Formula, Space group, Theory, Modulus of rigidity (G) [GPa], Young's modulus (Y) [GPa], experiment
Ti3Mo3Ge2C, P-62m, DFT (r2SCAN), 110, 279, -
Be2Nb, Fd-3m, DFT-PBE, 104, 254, -
vanadium diboride, R-3m, DFT (r2SCAN), 242, 562, VB2 (P6/mmm): Young's modulus = 510 GPa
ZnTl2SiTe4, I-42m, r2SCAN+rVV10, 16, 40, -
CaSrN2, C2/m, DFT (r2SCAN), 34, 84, -
dilithium metasilicate, C2/m, DFT (r2SCAN), 117.7, 280, -
half-Heusler LiMgBi, F-43m, DFT (r2SCAN), 25.4, 61, -
β-erbium pyrosilicate, -, DFT-PBE, 64, 166, "Young's modulus = 182 GPa (beta (type C), ceramic, 300 K, nanoindentation)"
MnNiCl6, R-3, r2SCAN+U+rVV10, 29, 72, -
Ti2CuBe3, R-3m, DFT (r2SCAN), 99, 239, -
ThNiSi, P63/mmc, DFT (r2SCAN), 44, 118, -
Al2AcSi2, P4/nmm, DFT (r2SCAN), 19, 52, -